Calculations on defect stannite HgIn$_2$Te$_4$ with r²SCAN0 yield an enthalpy of formation of -0.51 eV per atom. In experiments on NaBrO3 (P213), the shear modulus is 16.69 GPa (cubic, single crystal, 300 K, Hill average of single-crystal constants, adiabatic, ultrasonic pulse), the Poisson's ratio is 0.263 (cubic, single crystal, 300 K, Hill average of single-crystal constants, adiabatic, ultrasonic pulse), the C11 is 55.78 GPa (298 K, ultrasonic pulse superposition) and the C12 is 19.1 GPa (cubic, single crystal, 298 K). Calculations on sodium bromate (space group #198) with vdW-DF3-opt2 yield a polycrystalline shear modulus G of 19.6 GPa, an isotropic Young's modulus of 49.1 GPa, an isotropic Poisson's ratio of 0.252, an elastic constant C$_{11}$ of 64.4 GPa, an elastic constant C$_{12}$ of 17.3 GPa and an elastic constant C$_{13}$ of 17.3 GPa.